Calculated properties

Within r2SCAN+U, Ba3Mn2O5 [I2_13, No. 199] is found to have a ΔHf of -2.3 eV per atom.

Within r2SCAN+U, ilmenite-type GeMnO3 [R-3, No. 148] is found to have a calculated density of 5.57 g/cc and an E_hull (compound itself excluded from the hull) of -27 meV atom⁻¹. Experimentally, GeMnO3 (orthopyroxene (enstatite type), Pbca) has a density of 4.777 g/cm³ (X-ray lattice constants).

Within r2SCAN+rVV10, CrO6OsSr2 [Fm-3m, No. 225] is found to have a magnetic moment per atom of 0.0 μB/atom. When CrO6OsSr2 (R-3) is measured, the saturation moment per atom is 0.022 μB (polycrystal, 4.5 K, vibrating-sample magnetometry up to 35 T).

Within PBE, BF7KSb [Pmn2_1, No. 31] is found to have a volume of 22 Å3/atom.

Within HSE06, K4O3Pb [P2_1, No. 4] is found to have a calculated VBM–CBM gap of 3.5 eV.

AsMnRb [P4/nmm, No. 129] was studied in HSE06, where its calculated smallest direct band-gap energy Eg,dir equals 1.71 eV.

COS [R3m, No. 160] was studied in HSE06, where its calculated VBM–CBM gap equals 5.9 eV.

Within r2SCAN, CoScSn [P6_3mc, No. 186] is found to have a ΔHf of -0.4 eV per atom.